Calculated properties

compound	space group	case	theory	remark	result	measured
B2 NiAl	Pm-3m	-2% uniaxial strain along [111]	EAM (force field)	without LO-TO splitting	top zone-centre optical mode 351 1/cm	-
MoSi2-type Al$_{2}$Fe	I4/mmm	-	PET-OMat-S (machine-learned potential)	-	polycrystalline shear modulus in the Voigt-Reuss-Hill approximation 96.93 GPa; Young's modulus E in the Hill approximation 236.4 GPa; stiffness matrix element C11 228.4 GPa; stiffness matrix element C12 104.2 GPa; stiffness matrix element C13 102.0 GPa; stiffness matrix element C33 195.2 GPa	-
Mn	Fmmm	at a pressure of 5 GPa	PBEsol	-	net magnetization 0.00 μB per atom	-
CrCu$_{2}$O$_{4}$	C2/c	-	r2SCAN	-	E$_{form}$ -1.31 eV/atom	-
AgAu$_{6}$In$_{5}$	P3m1	-	LDA	-	density of electronic states g(E) within roughly 0.4 eV on either side of the Fermi level 0.336 states/eV per atom	-
BaGa$_{5}$	P6/mmm	-	PBE	-	lowest zone-centre optic mode frequency (negative when imaginary) 18.50 1/cm	-
BrFPb	P4/nmm	-	HSE06@PBE	-	calculated bandgap energy 2.98 eV	-
Li2CoCl4	Cmmm	-	LDA (VWN)+U	-	net magnetization 0.43 μB per atom	saturation moment per atom = 0.34 μB (powder, in a saturating field, 2.5 K, SQUID magnetisation at 70 kOe)
CdLi$_{2}$O$_{4}$Si	C2/m	+2.4% biaxial (001) strain at constant perpendicular cell length	HSE06@PBE	-	calculated E$_{g}$ (direct) 4.098 eV	-
Mo3ReS4Se4	Pm, #6	-	PBE+D3(BJ)	-	E$_{form}$ -0.69 eV/atom	-
InGa2ScN4	P-42m	+2% uniaxial strain along [100]	MACE-MPA-0 (machine-learned potential)	-	strain energy per atom 1.501 meV per atom; σ (uniaxial, tension positive) 1.850 GPa	-
HfN$_{6}$W$_{5}$	P$\bar{3}$1m	-	LDA	-	density of electronic states g(E) within roughly 0.4 eV on either side of the Fermi level 0.430 states/eV per atom	-
O$_{8}$TiZr$_{3}$	I$\bar{4}$2m	-1% (110) biaxial strain	PBEsol	-	ε$_{⊥}$ (normal to the (110) plane) 1.404 %	-
O$_{5}$Ta$_{2}$	Cmmm	+3% strain applied along the [100] axis	RPBE	-	atomic volume 14.5 Å³/atom	unstrained O5Ta2 (Pmmm): volume = 12.73 Å³/atom (diffraction)
AlF$_{4}$K	I$\bar{4}$m2	-	LDA	-	hole effective mass (harmonic mean over directions) 3.151 m_0; polycrystalline shear modulus in the Voigt-Reuss-Hill approximation 18.25 GPa; Young's modulus E in the Hill approximation 46.91 GPa; stiffness matrix element C11 72.20 GPa; stiffness matrix element C12 20.39 GPa	-
Al3P2As	Imm2	-	PBEsol+D3	-	calculated E$_{g}$ (direct) 1.455 eV	-